Phosphorus substituting for selenium (site 3 of 4) in monoclinic ordered SnS<sub>1.2</sub>Se<sub>0.8</sub> [#8] (substitution level 1/8) was studied in SCAN+rVV10 (remark: doubtful: it includes the strain energy of another functional's geometry), where its substitution energy E<sub>sub</sub> equals 1.91 eV.

Within DFT-HSE06, a slab model of the (100) surface of Zr<sub>4</sub>N<sub>5</sub> (around 11 angstroms thick, outermost nitrogen swapped out for oxygen) is found to have a computed band gap of 0.00 eV.

tetragonal Nb<sub>2</sub>Ru<sub>3</sub> [#139] was studied in DFT (LDA), where its density of states N(E) averaged over approximately E<sub>F</sub> ± 0.4 eV equals 0.776 states/eV per atom.

The (11-20) surface plane of hexagonal Ru<sub>2</sub>Co [#187] (thickness t = 4.0 Å) was studied in DFT-PBEsol, where its computed band gap equals 0.00 eV.

Within MS-B86bl, tetragonal VFe<sub>4</sub>Al<sub>3</sub> [#123] is found to have a density of states N(E) averaged over approximately E<sub>F</sub> ± 0.4 eV of 0.678 states/eV per atom and a largest on-site spin moment of 0.616 Bohr magnetons.

Within HISS+SOC, Au2ZnAl2 [Pmmn] is found to have a computed band gap of 0.00 eV.

Within DFT-HSE06, W substituting for Nb in a sheet of Nb3Br8 (1 in 9) (remark: doubtful: the average over energy may be far from the value at the Fermi level itself, and can even change the other way) is found to have a density of states N(E) averaged over approximately E<sub>F</sub> ± 0.4 eV of 0.177 states/eV per atom.

Within DFT-PBEsol, tetragonal Fe<sub>5</sub>Co<sub>3</sub>Pd<sub>2</sub> [#123] is found to have a net magnetization of 2.00 μB per atom.

Within DFT-r2SCAN, neutral antisite cobalt on the platinum sublattice (next to 8 Ni and 4 Pt) in tetragonal Fe<sub>3</sub>Co<sub>3</sub>Pt<sub>2</sub>Ni<sub>2</sub> [#99] (40 atoms/cell) is found to have a density of states N(E) averaged over approximately E<sub>F</sub> ± 0.4 eV of 0.582 states/eV per atom, a spin polarisation near the Fermi level of -54.89 %, a total magnetic moment per cell of 68.63 Bohr magnetons and a largest on-site spin moment of 3.179 Bohr magnetons.

orthorhombic MgCo<sub>2</sub>As<sub>2</sub> [#69] was studied in DFT-r2SCAN (remark: doubtful), where its Hill-averaged shear modulus G<sub>H</sub> equals 34.34 GPa, its polycrystalline Young's modulus (Hill) equals 93.80 GPa, its isotropic Poisson ratio (VRH) equals 0.366, its longitudinal sound speed in the polycrystalline material equals 5.008 km/s, its isotropic aggregate V<sub>S</sub> equals 2.305 km/s and its Debye temperature from elastic wave velocities equals 313.5 K.

rhombohedral TaWS<sub>2</sub>Se<sub>2</sub> [#160] was studied in MN15-L, where its density of states N(E) averaged over approximately E<sub>F</sub> ± 0.4 eV equals 0.344 states/eV per atom.

Within mBJ, orthorhombic NaCu<sub>3</sub>ZrTe<sub>2</sub>S<sub>2</sub> [#35] is found to have a conduction-band effective mass of 1.04 m0.

Within SCAN+rVV10, the (10-10) surface plane of hexagonal TiTaAl [#194] (thickness t = 7.9 Å) (remark: doubtful: it includes the strain energy of another functional's geometry) is found to have a surface energy γ of 2.71 J m-2.

Within DFT-r2SCAN, a slab model of the (110) surface of HfTi<sub>2</sub>Se (roughly 10 angstroms thick, using the ordered phase's crystallographic axes, outermost titanium atoms replaced by manganese) (remark: doubtful) is found to have a density of states N(E) averaged over approximately E<sub>F</sub> ± 0.2 eV of 0.552 states/eV per atom, a spin polarisation near the Fermi level of 4.85 % and a largest on-site spin moment of 4.011 Bohr magnetons.

Within DFT-r2SCAN, the (1 0 0) surface plane of tetragonal Ti<sub>2</sub>TaGe<sub>2</sub> [#127] (thickness t = 13.5 Å) is found to have a density of states N(E) averaged over approximately E<sub>F</sub> ± 0.2 eV of 0.709 states/eV per atom.

A neutral vacant strontium site in orthorhombic SrGa<sub>2</sub>Te<sub>4</sub> [#66] (28-atom supercell, referenced to the pure elements) was studied in DFT-r2SCAN, where its defect formation enthalpy ΔH<sub>f</sub> equals 6.01 eV.

A sheet of IrSnS4 [P2/m] (1 layer) was studied in r2SCAN+D3(BJ), where its cleaving energy equals 0.56 J m-2.

Within DFT-r2SCAN, a slab model of the (010) surface of Co<sub>2</sub>Ni<sub>3</sub>As<sub>2</sub> (roughly 11 angstroms thick, using the ordered phase's crystallographic axes, outermost cobalt atoms replaced by ruthenium) is found to have a computed band gap of 0.00 eV.

Iron substituting for vanadium in tetragonal lanthanum vanadate [#141] (substitution level 1/6) was studied in DFT-HSE06, where its computed widest band gap in the vicinity of the Fermi level equals 2.409 eV, its computed HOMO-LUMO energy gap ΔE<sub>HL</sub> equals 2.409 eV, its total magnetic moment per cell equals 3 Bohr magnetons and its largest on-site spin moment equals 2.325 Bohr magnetons. As measured, undoped LaVO4 (monoclinic monazite, P21/c) has a band gap of 3.5 eV (powder).

Within DFT-PBEsol, the (1 0 0) surface plane of monoclinic CaLa<sub>2</sub>Ru [#12] (thickness t = 18.8 Å) is found to have a density of states N(E) averaged over approximately E<sub>F</sub> ± 0.2 eV of 0.779 states/eV per atom.

The (0 1 0) surface plane of orthorhombic ordered In<sub>0.6</sub>Ga<sub>0.4</sub>As<sub>0.6</sub>Sb<sub>0.4</sub> [#44] (thickness t = 8.7 Å) was studied in DFT-r2SCAN, where its computed band gap equals 0.58 eV.

tetragonal Rh<sub>3</sub>Co<sub>5</sub> [#119] was studied in DFT-r2SCAN, where its net magnetization equals 1.63 μB per atom.

Vanadium substituting for zinc in rhombohedral ordered Hg<sub>0.75</sub>Zn<sub>0.25</sub>Te [#160] (substitution level 1/4) was studied in DFT (LDA) (remark: doubtful: it includes the strain energy of another functional's geometry), where its substitution energy E<sub>sub</sub> equals 1.52 eV.

The (100) surface of Rb3AuI2 [I4/mmm] (7.6 Å film) was studied in SOGGA, where its ionization potential equals 4.62 eV.